Crystal, Space group, Theory, Spin contribution to the Mn magnetic moment [Bohr magnetons], experiment
LiMnPO4, Pnma, HSEsol, 4.21, "ordered moment = 5.2 μB (olivine, for Mn, neutron diffraction)"
Mn1 Sn2, "I4/mcm, No. 140", HSEsol, 4.04, "ordered moment = 2.36 μB (CuAl2 (C16) type, for Mn, 77 K, neutron diffraction)"
SrMn2As2, P-3m1, r2SCANh, 4.26, "ordered moment = 3.6 μB (trigonal CaAl2Si2-type, for Mn, neutron diffraction)"
alpha-MnS, Fm-3m, r2SCANh, 4.40, "ordered moment = 4.54 μB (for Mn, at 4.2 K, by neutron diffraction)"
chalcopyrite MnGeAs2, -, RPBE, 3.88, -
pyrite-type MnSe2, -, MS2, 4.26, "ordered moment = 5 μB (cubic, for Mn, 4.2 K)"
K2Mn(SO4)2·2H2O, P-1, r2SCAN+rVV10, 4.24, -
YMnO3, P63cm, vdW-DF3-opt2, 3.03, "ordered moment = 3 μB (hexagonal ferroelectric, for Mn, neutron diffraction)"